{"formula": "Zr4CoPt", "sg": "I422, No. 97", "case": "(1 0 0) surface, 6.5 Å film", "xc": "SOGGA", "calculated VBM–CBM gap [eV]": 0.00}
{"formula": "gallium(III) fluoride", "case": "thin film exposing the (10-10) face, about 7 Å thick, with Cl for the outermost F", "xc": "HSE06", "calculated VBM–CBM gap [eV]": 5.84}
{"formula": "HfCoAl", "sg": "P-62m", "case": "(10-10) surface, 11.8 Å film", "xc": "LDA", "calculated VBM–CBM gap [eV]": 0.00}
{"formula": "Zr2Rh2In", "sg": "P4/mbm, No. 127", "case": "(1 0 0) surface, 3.7 Å film", "xc": "r²SCAN+D3(BJ)-ATM+SOC", "calculated VBM–CBM gap [eV]": 0.00}
{"formula": "magnesium germanium nitride", "sg": "I-42d, No. 122", "case": "(1 1 0) surface, 6.6 Å film", "xc": "r2SCAN", "calculated VBM–CBM gap [eV]": 2.13, "observed": "MgGeN2 (Pna21): band gap = 4.28 eV (film, optical transmittance)"}
{"formula": "AuCoO2", "sg": "R-3m, No. 166", "case": "(11-20) surface, 12.9 Å film", "xc": "HSE06", "calculated VBM–CBM gap [eV]": 0.68}
{"formula": "SrAg2Zn", "sg": "R3m", "case": "(11-20) surface, 4.5 Å film", "xc": "r²SCAN+rVV10", "calculated VBM–CBM gap [eV]": 0.00}
{"formula": "PtCu2", "sg": "I41/amd, No. 141", "case": "(0 0 1) surface, 5.6 Å film", "xc": "r2SCAN", "calculated VBM–CBM gap [eV]": 0.00}
{"formula": "BaBePH", "sg": "P3m1, No. 156", "case": "(11-20) surface, 6.0 Å film", "xc": "HISS", "calculated VBM–CBM gap [eV]": 2.04}
{"formula": "Y5RhPd4", "sg": "P4/mmm, No. 123", "case": "(1 1 0) surface, 9.8 Å film", "xc": "MS-B86bl", "calculated VBM–CBM gap [eV]": 0.00}
{"formula": "Ni5GeAs2", "sg": "Immm, No. 71", "xc": "HISS", "calculated VBM–CBM gap [eV]": 0.00}
{"formula": "IrCuZnGa", "case": "thin film exposing the (100) face, about 10 Å thick, with Li for the outermost Cu", "xc": "HSE06", "calculated VBM–CBM gap [eV]": 0.00}
{"formula": "Pd2AuBi", "case": "thin film exposing the (110) face, about 9 Å thick", "xc": "HSE12s", "calculated VBM–CBM gap [eV]": 0.00}
{"formula": "Sr2NiCu", "sg": "P63/mmc, No. 194", "case": "(10-10) surface, 10.8 Å film", "xc": "r2SCAN", "calculated VBM–CBM gap [eV]": 0.00}
{"formula": "BaGa4", "sg": "I4/mmm, No. 139", "xc": "HSEsol", "calculated VBM–CBM gap [eV]": 0.00}
{"formula": "L12 MnNi3", "sg": "Pm-3m, No. 221", "xc": "HSE06", "calculated VBM–CBM gap [eV]": 0.00, "observed": "band gap = 0 eV (ordered fcc, metallic, no gap)"}
{"formula": "V3S2", "sg": "I4/mmm, No. 139", "case": "two-dimensional (2D) nanosheet, 1 layer", "xc": "rVV10", "calculated VBM–CBM gap [eV]": 0.00}
{"formula": "La2OS2", "sg": "Cmc21, No. 36", "xc": "PBEsol", "calculated VBM–CBM gap [eV]": 1.98}
{"formula": "Cu5P2", "sg": "Ibam, No. 72", "xc": "HSE06", "calculated VBM–CBM gap [eV]": 0.00}
{"formula": "Co2Si", "sg": "Pnma", "case": "(110) surface, 4.4 Å film", "xc": "HSE06", "calculated VBM–CBM gap [eV]": 0.00, "observed": "bulk Co2Si (Pnma): band gap = 0 eV (metallic, no gap)"}
{"formula": "CsRbBi2O5", "sg": "P1, No. 1", "xc": "GW (G0W0@r²SCAN)", "calculated VBM–CBM gap [eV]": 2.79}
{"formula": "Y3ScAg2", "sg": "P4/mmm", "case": "(110) surface, 10.0 Å film", "xc": "HSE03", "calculated VBM–CBM gap [eV]": 0.00}
{"formula": "Mg4Zn3", "sg": "P63/m, No. 176", "case": "(0001) surface, 9.2 Å film", "xc": "HSE06", "calculated VBM–CBM gap [eV]": 0.00}
{"formula": "Sc4AgZn", "sg": "P4/mmm", "xc": "WC", "calculated VBM–CBM gap [eV]": 0.00}
{"formula": "SrRh2Zn", "sg": "R-3m", "case": "(10-10) surface, 7.6 Å film", "xc": "HSE06", "calculated VBM–CBM gap [eV]": 0.00}
{"formula": "HfPtGe", "sg": "Pnma, No. 62", "case": "(0 0 1) surface, 19.1 Å film", "xc": "WC", "calculated VBM–CBM gap [eV]": 0.00}
{"formula": "Sr2ZnPBi", "sg": "P21/m, No. 11", "case": "(0 1 0) surface, 4.5 Å film", "xc": "PBEsol+D3(BJ)", "calculated VBM–CBM gap [eV]": 1.09}
{"formula": "LaCoPdSb2", "sg": "P4/nmm, No. 129", "case": "(1 1 0) surface, 9.0 Å film", "xc": "HSE06", "calculated VBM–CBM gap [eV]": 0.00}
{"formula": "PbSbO2I", "sg": "P21/m, No. 11", "case": "(1 1 0) surface, 11.0 Å film", "xc": "HSE06", "calculated VBM–CBM gap [eV]": 3.23, "observed": "bulk PbSbO2I (alloy, I4/mmm): band gap = 2.48 eV (UV/Vis diffuse reflectance)"}
{"formula": "Ta6WC7", "sg": "C2/m, No. 12", "case": "(0 0 1) surface, 13.9 Å film", "xc": "r²SCAN+SOC", "calculated VBM–CBM gap [eV]": 0.00}
{"formula": "VGeO4", "sg": "I41md, No. 109", "case": "(1 1 0) surface, 8.9 Å film", "xc": "LDA+U", "calculated VBM–CBM gap [eV]": 1.40}
{"formula": "SrNiAl2", "sg": "R-3m, No. 166", "case": "(11-20) surface, 12.5 Å film", "xc": "HSE06", "calculated VBM–CBM gap [eV]": 0.00}